Simulation summary

compound; space group; system; theory; remark; result; measured
hexagonal PdS; P63/mmc; +1% (0001) biaxial strain; DFT-r2SCAN; -; lowest optical phonon at the zone centre (negative if imaginary) 79.33 cm⁻¹; -
triclinic Al5GaAs5Se; P1; -; DFT-PBEsol; -; calculated band gap 0.00 eV; -
KAcCl4; Fd-3m; -; revPBE0; -; calculated band gap 6.13 eV; -
monoclinic In3BNAs3; Cm; -; PET-MAD-S 1.6 (machine-learned potential); -; lowest optical phonon at the zone centre (negative if imaginary) 36.94 cm⁻¹; -
NaLiZnS2; P3m1; -; DFT-r2SCAN; -; bulk modulus 45 GPa; -
tetragonal Ga2Te3; I41md; fixed Al2Te3 cell; DFT (LDA); -; calculated smallest direct gap 0.990 eV; -
Sc3N; R-3c; -1.5% biaxial strain in the (10-10) plane; DFT-PBEsol; -; calculated band gap 0.00 eV; -
monoclinic AgAlGeS4; C2; -; DFT-r2SCAN; doubtful; hole mass (harmonic mean over directions) 2.238 m_e; -
CoPtPd2; Pmmm; -; DFT-PBEsol; -; volume 13.9 Å³ per atom; -
rhombohedral ordered AlSb0.5As0.5; R-3m; -; PET-OMat-S (machine-learned potential); -; "shear modulus (Hill average) 29.70 GPa; Young's modulus (Hill average) 74.99 GPa; elastic constant C11 95.34 GPa; elastic constant C12 32.58 GPa; elastic constant C13 27.04 GPa; elastic constant C33 109.7 GPa"; -
spinel Ge3N4; -; -1.6% (110) biaxial strain; DFT-HSE06; -; "density 6.798 g/cm³; mean distance to the nearest neighbour 1.893 Å; shortest distance from N to its first shell of neighbours 1.859 Å; longest distance from N to its first shell of neighbours 1.975 Å; strain normal to the (110) plane 0.749 %"; unstrained Ge3N4 (γ, spinel, Fd-3m): density 6.57 g/cm³
hexagonal ordered Mg0.5Zn0.5Se; P-6m2; -; DFT-PBEsol; -; "lattice constant a 4.353 Å; lattice constant c 5.647 Å; density 4.437 g/cm³; mean distance to the nearest neighbour 2.513 Å; shortest distance from Mg to its first shell of neighbours 2.513 Å; longest distance from Mg to its first shell of neighbours 2.824 Å"; -
PdNi2Si6; I4/mmm; -; MS2; -; density of states within about 0.2 eV of the Fermi level 0.319 states/eV per atom; -
monoclinic PbHgSSe; Cm; -; DFT-r2SCAN; doubtful: the gap is so narrow that the bands may be inverted; mean electron mass 0.28 electron masses; -
orthorhombic TiFe2Si3; Cmmm; -; DFT-PBEsol; -; energy of formation -0.39 eV per atom; -
titanite-type CaSi2O5; -; -; DFT-PBEsol; -; energy of formation -3.01 eV per atom; CaSi2O5 (P-1): formation enthalpy -2483 kJ/mol (by high-temperature oxide melt calorimetry)
BaGeBi2; Cmcm; -; DFT (LDA); -; energy of formation -0.46 eV per atom; -
orthorhombic La3TiO4Cl5; Pnma; -2% (100) biaxial strain; DFT-HSE06; -; mean electron mass 2.00 electron masses; -
hexagonal Sc4InSnC2; P-6m2; -; DFT-r2SCAN; -; "density of states within about 0.2 eV of the Fermi level 0.308 states/eV per atom; shear modulus (Hill average) 63.83 GPa; Young's modulus (Hill average) 156.6 GPa; elastic constant C11 190.5 GPa; elastic constant C12 65.27 GPa; elastic constant C13 37.42 GPa"; -
CsScMnCl6; P312; -; MS1; -; largest spin moment on one atom 4.560 μB; -
CoNi3Cu2; P3m1; -; DFT-PBEsol; -; "density of states within about 0.2 eV of the Fermi level 0.976 states/eV per atom; spin polarisation near the Fermi level -62.02 %; largest spin moment on one atom 1.663 μB"; -
matlockite-type BaFI; P4/nmm; -; TPSS; doubtful; hole mass (harmonic mean over directions) 0.902 m_e; -
hexagonal Y3Co2Zn4; P-6; -; DFT-r2SCAN; -; "density 6.562 g/cm³; mean distance to the nearest neighbour 2.666 Å; lattice constant a 6.981 Å; lattice constant c 3.874 Å; mean distance from the Zn site to its first shell of neighbours 2.753 Å"; -
tetragonal ordered Sr0.5Ca0.5WO4; I-4; -; DFT (LDA); doubtful: it includes the strain energy of another functional's geometry; energy of formation -2.93 eV per atom; -
trigonal Rb2LiCrI6; P-3m1; -; DFT-PBEsol; -; volume 37.0 Å³ per atom; -
rhombohedral La5Y3Sb8; R-3m; +0.75% (0001) biaxial strain; DFT-r2SCAN; -; "lattice constant a 9.169 Å; lattice constant c 22.11 Å; density 5.989 g/cm³; mean distance to the nearest neighbour 3.198 Å; shortest distance from La to its first shell of neighbours 3.225 Å; longest distance from La to its first shell of neighbours 3.281 Å"; -
tetragonal Hf3Co4Ga; P4/mmm; -; mBEEF; -; "density of states within about 0.2 eV of the Fermi level 0.378 states/eV per atom; spin polarisation near the Fermi level 53.55 %; largest spin moment on one atom 1.154 μB"; -
orthorhombic Sr2ZnPBi; Cmc21; pressure: 8 GPa; DFT-HSE06; -; calculated smallest direct gap 0.342 eV; -
orthorhombic ZnGeAs2; Aem2; -; DFT-r2SCAN; -; "density 5.273 g/cm³; mean distance to the nearest neighbour 2.422 Å; lattice constant a 8.022 Å; lattice constant b 8.032 Å; lattice constant c 11.26 Å"; ZnGeAs2 (chalcopyrite, I-42d): density 5.32 g/cm³
Cs3RbO2; P-4m2; -; DFT-HSE06; -; "density 4.792 g/cm³; mean distance to the nearest neighbour 3.068 Å; lattice constant a 5.020 Å; lattice constant c 7.100 Å; mean distance from the O site to its 8 nearest neighbours 3.074 Å"; -
Pb3CdS2Se2; R3m; -1.5% biaxial strain in the (11-20) plane; DFT-PBEsol; -; calculated smallest direct gap 0.347 eV; -
triclinic LiGaCl3Br; P1; -; DD-PBE0; -; calculated band gap 7.51 eV; -